Pb4Zn4S3Te5 (space group P3m1)
functional: GGA-PBE
calculated band gap Eg: 0.00 eV

ordered Zr0.5Ti0.5O2 (space group P-4m2), at 20 GPa
functional: GGA-PBE
calculated band gap Eg: 2.44 eV
measured: Zr0.5Ti0.5O2 (alloy, Pbcn) at ambient pressure: band gap = 3.65 eV (diffuse reflectance at room temperature)

Si6Ge5Sn (space group P3m1)
functional: HSE
remark: doubtful: the step to a band edge, which was taken from another method's bands, may not hold here
calculated band gap Eg: 0.71 eV

PbMnI4 (space group R-3m)
functional: HSE
calculated band gap Eg: 3.14 eV

GeSiCSn (space group Pmn21), +2% uniaxial strain along [001]
functional: r2SCAN+rVV10
calculated band gap Eg: 0.19 eV

In4NP3 (space group R3m), -3% uniaxial strain along [1-100], other dimensions held
functional: r²SCAN
calculated band gap Eg: 0.00 eV

CsAsF6 (caesium hexafluoroarsenate) (space group R-3)
functional: GGA-PBEsol
calculated band gap Eg: 5.36 eV

HgZnSSe (space group R3m), +2% uniaxial strain along [0001], other dimensions held
functional: HSE06@PBE
calculated band gap Eg: 1.12 eV

K6ZnS4 (space group P63mc), +1.5% uniaxial strain along [11-20]
functional: r²SCAN
calculated band gap Eg: 2.42 eV

ordered Sc0.8In0.2N (space group I4/m), -1% biaxial strain in the (001) plane
functional: optB88-vdW
calculated band gap Eg: 0.98 eV

TaNb2VO10 (space group Amm2)
functional: r²SCAN
calculated band gap Eg: 2.23 eV

BaPbHfZrO6 (space group Pmmm), -1% uniaxial strain along [010]
functional: GGA-PBEsol
calculated band gap Eg: 3.40 eV

Au2HgSiTe4 (space group I-42m)
functional: HSE
calculated band gap Eg: 0.00 eV

Nb2TeC (space group Imm2)
functional: GGA-PBE
calculated band gap Eg: 0.00 eV

WMoS2Se2 (space group Pm), +3% biaxial strain in the (001) plane
functional: r2SCAN+rVV10
calculated band gap Eg: 0.37 eV
measured: WMoS2Se2 (alloy, P63/mmc): optical gap = 1.74 eV (nanostructure, UV-Vis absorbance)

InGa2AlO6 (space group Cm), +0.75% biaxial strain in the (010) plane
functional: GGA-PBEsol
calculated band gap Eg: 1.81 eV

CdI2-type hafnium(IV) sulfide, -2% uniaxial strain along [1-100]
functional: GLLB-SC
calculated band gap Eg: 1.69 eV
measured: unstrained HfS2 (1T octahedral layered, P-3m1): band gap = 1.96 eV

GaP (gallium monophosphide) (space group F-43m), on the lattice of InP
functional: HSE
calculated band gap Eg: 0.53 eV
measured: unstrained GaP (cubic, F-43m): band gap = 2.26 eV (300 K)

Cu2AlGaO4 (space group P-3m1)
functional: rSCAN
calculated band gap Eg: 1.53 eV
measured: CuAl0.5Ga0.5O2 (alloy, R-3m): band gap = 2.84 eV (optical absorption)

Ni3SO6 (space group R3)
functional: HSEsol
remark: not the ground state
calculated band gap Eg: 3.38 eV

Sn2PtS4Se2 (space group P3m1)
functional: LDA
calculated band gap Eg: 0.00 eV

SiZr2GeO8 (space group Pmm2), at 0.5 GPa
functional: HSE06@PBE
calculated band gap Eg: 3.12 eV

cubic boron nitride
functional: GW (G0W0@PBE)
calculated band gap Eg: 6.04 eV
measured: band gap = 6.4 eV (zincblende, 300 K)

InSe (indium(II) selenide), isolated sheet, +1% biaxial strain in its plane
functional: HSE
calculated band gap Eg: 2.04 eV